Computed values

1. VNbCB [#160], lattice fixed to that of VNbCN: LDA calculated band-gap energy 0.00 eV
2. AgSb₂Au [#65], external pressure of 4.5 GPa: SCAN calculated band-gap energy 0.00 eV
3. AlB₇N₈ [#25], external pressure of 2 GPa: LDA direction-averaged hole mass mh (harmonic mean) 1.223 m_0
4. ordered TaSe₀.₅S₀.₅ [#187]: PBEsol (remark: without LO-TO splitting) ω_max(Γ) 349 cm^-1
5. Hg₂BiBr [#166], external pressure of 2 GPa: LDA+SOC density of electronic states g(E) within roughly 0.2 eV on either side of the Fermi level 0.522 states/eV per atom, average electron speed at the Fermi level 4.457 10⁵ m/s
6. CdTe: optB86b-vdW mean atomic volume 35.2 Å3/atom; vs expt.: volume = 34.01 Å³/atom (diffraction)
7. AlBN₂ [#187]: rVV10 ΔEf -0.54 eV per atom
8. YAlO₃ [#167], initialized in the R3c phase: optB88-vdW relative energy vs. the R3̄c polymorph 0.00 meV per atom
9. YLiOSe [#156]: PBE ΔEf -2.18 eV per atom
10. BiVSe₂Te₂ [#10]: PBE+D3(BJ) magnetization M 0.00 μB per atom
11. SiSb₂O₇ [#176]: PBE arithmetic mean of the Voigt and Reuss shear moduli 18.10 GPa, Young's modulus E in the Hill approximation 48.38 GPa, elastic stiffness coefficient c11 74.04 GPa, elastic stiffness coefficient c12 53.78 GPa, elastic stiffness coefficient c13 19.58 GPa
12. YAlN₂ [#156]: PBE (remark: doubtful: it includes the strain energy of another functional's geometry) ΔEf -1.22 eV per atom